Computed values

1. tetragonal YAgS2 in P-421m: r2SCAN meta-GGA density of states effective mass for electrons 0.51 m_e, effective density of states in the conduction band at room temperature 9.1e+18 cm^-3, energy of the next conduction band above the lowest one 0.19 eV, effective mass (holes) 0.71 m_e, m_dh* 0.69 m_e, N_V (300 K) 1.4e+19 cm^-3
2. tetragonal Sc5MgGa4 in P4/mmm: r2SCAN meta-GGA volume-specific absorption cross-section σ_abs/V of a small sphere in H₂O (400–700 nm) 15 μm²/μm³, volume-specific absorption cross-section σ_abs/V of a small sphere in H₂O (700–1350 nm) 3.3 μm²/μm³
3. Rb2AgNbO4 in I-4: r2SCAN shifted to the HSE06 gap long-wavelength limit of the optical refractive index n_∞ 1.80, optical dielectric constant 3.25, optical constant n at 589 nm 1.84, long-wavelength birefringence 0.018, birefringence at a wavelength of 589 nm 0.020, Abbe number 35
4. CaPt8P2 in C2/m: r2SCAN meta-GGA first-neighbor distance r(Pt–P) 2.23 Å, first-neighbor distance r(Ca–Pt) 3.09 Å
5. monoclinic SrCoTaO5 in C2/c: r2SCAN+U electron effective mass 16.00 m_e
6. ThWB4 in Cmmm: r2SCAN meta-GGA average volume per atom 11.4 Å3/atom
7. orthorhombic Na4LiFeF8 in Cmmm: HSE06 hybrid DFT maximum absolute site-projected moment within Fe spheres 4.11 μB
8. tetragonal BaZrAs in P4/nmm: r2SCAN+rVV10 computed E_gap 0.00 eV
9. ZrNbB2 in Amm2: r2SCAN meta-GGA stiffness matrix element C44 182 GPa, stiffness matrix element C55 185 GPa, stiffness matrix element C66 220 GPa
10. monoclinic LaBi3S6 in P21/m: r2SCAN shifted to the HSE06 gap with spin–orbit coupling computed absorption edge offset above E_g 0.18 eV, direct optical absorption onset E_onset at 10 μm⁻¹ 2.10 eV, direct absorption coefficient at 589 nm 10 per μm, η_max of an ideal 0.5 μm thick solar cell (direct transitions only) 26.7 %
11. Y2HfSe5 in Pnma: r2SCAN meta-GGA first-neighbor distance r(Hf–Se) 2.63 Å, first-neighbor distance r(Y–Se) 2.94 Å
12. monoclinic Mg17AgAl11 in Cm: r2SCAN meta-GGA intraband plasma frequency 4.02 eV, root-mean-square Fermi velocity 6.23 ×10⁵ m/s, figure of merit ρ_0λ 20.5 ×10⁻¹⁶ Ω m², min. plasma freq. 3.96 eV, largest principal plasma frequency 4.12 eV, resistivity × MFP along the best axis 19.6 ×10⁻¹⁶ Ω m²
13. monoclinic Sc2Ga2Al3 in C2/m: r2SCAN meta-GGA Sc 3d electron count per atom (filled states) 1.9, occupied Sc 3d band center relative to the Fermi level -1.64 eV, Ga 4s electron count per atom (filled states) 1.0, occupied Ga 4s band center relative to the Fermi level -6.95 eV, Ga 4p electron count per atom (filled states) 2.5, occupied Ga 4p band center relative to the Fermi level -3.14 eV
14. monoclinic Ba5IrBr5 in C2/m: r2SCAN+rVV10 shifted to the HSE06 gap computed absorption edge offset above E_g 0.11 eV, direct optical absorption onset E_onset at 10 μm⁻¹ 0.87 eV, direct absorption coefficient at 589 nm 9.9 per μm, η_max of an ideal 0.5 μm thick solar cell (direct transitions only) 14.6 %
15. tetragonal Sr2Ga5Ge3 in P-4m2: r2SCAN meta-GGA Im ε_inter at ħω = 0.5 eV 48, Im ε_inter at ħω = 0.75 eV 28, Im ε_inter at ħω = 1 eV 34, Im ε_inter at ħω = 1.25 eV 26, Im ε_inter at ħω = 1.5 eV 24, Im ε_inter at ħω = 2 eV 23
16. Tl3Mg2VF9 in P-3m1: r2SCAN+U first-neighbor distance r(Mg–F) 2.02 Å, first-neighbor distance r(V–F) 2.12 Å, first-neighbor distance r(Tl–F) 2.90 Å
17. orthorhombic Y2CoNiGe4 in Amm2: r2SCAN meta-GGA unscreened free-carrier plasma energy ħω_p 4.51 eV, lowest principal unscreened plasma frequency 2.74 eV, lowest plasmon energy ħω_pl 16.37 eV, solar absorptance of an opaque sample 46 %, visible light transmittance of a 10 nm film 31 %, width of the hyperbolic frequency range 0.00 eV
18. tetragonal Ti3Pd2Pt in P4/mmm: r2SCAN meta-GGA mean Bader charge on titanium atoms 1.31 e, mean Bader charge on palladium atoms -1.24 e, mean Bader charge on platinum atoms -1.45 e
19. monoclinic Ni3IrGe4 in Pm: r2SCAN meta-GGA stiffness matrix element C11 256 GPa, stiffness matrix element C12 155 GPa, stiffness matrix element C13 116 GPa, stiffness matrix element C22 202 GPa, stiffness matrix element C23 116 GPa, stiffness matrix element C33 225 GPa
20. tetragonal Mn3O4 in I41/a: r2SCAN+U shifted to the HSE06 gap n_o(589 nm) 2.26, index of refraction along c at a wavelength of 589 nm 2.43 [measured: Mn3O4 (I41/amd): refractive index = 2.46 (at 671 nm, in the basal plane, immersion method), refractive index = 2.15 (at 671 nm, along c, immersion method)]
21. monoclinic HfTi4Rh in C2/m: r2SCAN meta-GGA enthalpy of formation -0.31 eV per atom
22. rhombohedral NiAlSi in R-3m: r2SCAN meta-GGA unscreened free-carrier plasma energy ħω_p 6.62 eV, lowest principal unscreened plasma frequency 6.15 eV, lowest plasmon energy ħω_pl 18.52 eV, solar absorptance of an opaque sample 38 %, visible light transmittance of a 10 nm film 41 %, width of the hyperbolic frequency range 0.00 eV
23. trigonal Nb2C in P-3m1: r2SCAN meta-GGA lightness in the CIE L*a*b* color space 77, color coordinate a* 0.00, color parameter b* 2, colour coordinate C* (CIELAB) 2
24. orthorhombic NiRu2Pt in Pmm2: r2SCAN meta-GGA intraband plasma frequency 5.58 eV, root-mean-square Fermi velocity 4.25 ×10⁵ m/s, figure of merit ρ_0λ 7.18 ×10⁻¹⁶ Ω m², min. plasma freq. 4.29 eV, largest principal plasma frequency 6.68 eV, resistivity × MFP along the best axis 4.69 ×10⁻¹⁶ Ω m²